DFT results

Y2AuZn(110) surface (No. 225), 10.0 Å slab by DFT-PBEsol -> DOS within ~0.2 eV of EF 0.732 states/eV per atom
CrTaC2 (No. 123) by DFT-HSE06 -> DOS within ~0.2 eV of EF 0.125 states/eV per atom, spin polarization around the Fermi energy 2.98 %, largest atomic spin magnetic moment 2.505 μ_B
Y3PtZn3Si2(10-10) surface (No. 189), 17.6 Å slab by r2SCAN+D3(BJ)-ATM -> DOS within ~0.2 eV of EF 0.384 states/eV per atom
HfIn2 (No. 65) by DFT-PBEsol -> DOS within ~0.2 eV of EF 0.367 states/eV per atom, Hill-averaged shear modulus GH 46.77 GPa, VRH-averaged elastic modulus E 120.7 GPa, ν_VRH 0.290, longitudinal acoustic velocity (polycrystalline average) 3.857 km/s, vt (polycrystal) 2.098 km/s
UAu2 (No. 191) by PBEsol+SOC (remark: not the ground state) -> DOS within ~0.2 eV of EF 1.809 states/eV per atom, largest atomic spin magnetic moment 1.910 μ_B, largest single-atom μ_orb (magnitude) 1.319 μ_B; vs measured: ordered moment = 1 μB (for U, 2 K, magnetometry and neutron diffraction)
HfIr2Zn(110) surface (No. 225), 11.0 Å slab by optB86b-vdW (remark: doubtful) -> DOS within ~0.2 eV of EF 0.484 states/eV per atom
Ti6In2N(111) surface (No. 225), 14.3 Å slab by DFT-r2SCAN -> DOS within ~0.2 eV of EF 1.182 states/eV per atom
W2C (P-31m), (11-20) surface, 7.8 Å film by DFT-PBEsol -> DOS within ~0.2 eV of EF 0.706 states/eV per atom
Zr2TaRh(110) surface (No. 123), 4.6 Å slab by DFT-r2SCAN -> DOS within ~0.2 eV of EF 1.020 states/eV per atom
In2Te (No. 12) by rMS-RPBEl -> DOS within ~0.2 eV of EF 0.395 states/eV per atom
Nb5V (C2/m) by optB88-vdW -> DOS within ~0.2 eV of EF 1.569 states/eV per atom
UCuC2 (P4/nmm) by DFT-PBEsol -> DOS within ~0.2 eV of EF 0.790 states/eV per atom, spin polarization around the Fermi energy 51.21 %, largest atomic spin magnetic moment 0.586 μ_B
ScIrAl2, (001) film, approximately 14 Å thick, indexed in the ordered unit cell, with Ga on the outermost Al sites by OFR2 -> DOS within ~0.2 eV of EF 0.542 states/eV per atom
Ta4Nb3(0001) surface (No. 166), 6.6 Å slab by DFT-r2SCAN -> DOS within ~0.2 eV of EF 1.029 states/eV per atom
CaZn3Ge2 (C2/m), (100) surface, 7.2 Å film by r2SCAN+rVV10 -> DOS within ~0.2 eV of EF 0.263 states/eV per atom
Ni2SnSb, (010) film, approximately 10 Å thick, indexed in the ordered unit cell, with In on the outermost Sn sites by DFT-HSE06 -> DOS within ~0.2 eV of EF 0.352 states/eV per atom
SrPd2InSi (P4/nmm), (100) surface, 8.7 Å film by DFT-r2SCAN -> DOS within ~0.2 eV of EF 0.642 states/eV per atom
Y6CSe3S2(100) surface (No. 12), 9.5 Å slab by DFT (LDA) -> DOS within ~0.2 eV of EF 0.502 states/eV per atom
ZrIrAs(100) surface (No. 44), 4.1 Å slab by mBEEF -> DOS within ~0.2 eV of EF 0.826 states/eV per atom
V4Fe5Ga (No. 123) by DFT-PBEsol -> DOS within ~0.2 eV of EF 1.081 states/eV per atom, spin polarization around the Fermi energy 59.23 %, Hill-averaged shear modulus GH 81.21 GPa, VRH-averaged elastic modulus E 218.5 GPa, elastic constant C11 330.2 GPa, elastic constant C12 186.5 GPa
Cu8In(100) surface (No. 139), 11.6 Å slab by r2SCAN+D3(BJ) -> DOS within ~0.2 eV of EF 0.331 states/eV per atom
PtNi4Cu4(100) surface (No. 139), 11.4 Å slab by DFT-HSE06 (remark: doubtful: a missing or small moment may come from starting with too little spin, or none) -> DOS within ~0.2 eV of EF 0.487 states/eV per atom
Mn5Al(100) surface (No. 65), 5.8 Å slab by DFT-PBEsol (remark: doubtful) -> DOS within ~0.2 eV of EF 1.105 states/eV per atom, spin polarization around the Fermi energy 4.74 %, largest atomic spin magnetic moment 3.203 μ_B
Sc2Pt2Ga, (100) film, about 8 Å thick (on the ordered crystal's own axes) by DFT-HSE06 -> DOS within ~0.2 eV of EF 0.523 states/eV per atom
LaRhPdSi2 (No. 119) by DFT-r2SCAN -> DOS within ~0.2 eV of EF 0.748 states/eV per atom
AgSb2F12 (P-1), sheet, 1 layer by DFT (LDA) -> DOS within ~0.2 eV of EF 0.365 states/eV per atom
CaScTaIr2, (100) film, thickness ~9 Å, Rh replacing the outermost Ir atoms by DFT-HSE06 -> DOS within ~0.2 eV of EF 0.462 states/eV per atom, spin polarization around the Fermi energy 11.32 %, largest atomic spin magnetic moment 0.443 μ_B
Cu5GaAl2 (I4/mmm), (100) surface, 6.3 Å film by DFT-PBEsol (remark: doubtful) -> DOS within ~0.2 eV of EF 0.351 states/eV per atom
MnCo3Ga4 (P4/mmm) by DFT-PBEsol -> DOS within ~0.2 eV of EF 0.427 states/eV per atom, spin polarization around the Fermi energy 1.23 %, Hill-averaged shear modulus GH 79.45 GPa, VRH-averaged elastic modulus E 207.5 GPa, elastic constant C11 284.5 GPa, elastic constant C12 115.0 GPa
Ti2TaRh3 (No. 123) by BEEF-vdW -> DOS within ~0.2 eV of EF 1.036 states/eV per atom
Zr2CoGe2 (No. 12) by HSE12s -> DOS within ~0.2 eV of EF 0.480 states/eV per atom
LaCoBN (P4/nmm), (100) surface, 5.5 Å film by DFT (LDA) -> DOS within ~0.2 eV of EF 0.479 states/eV per atom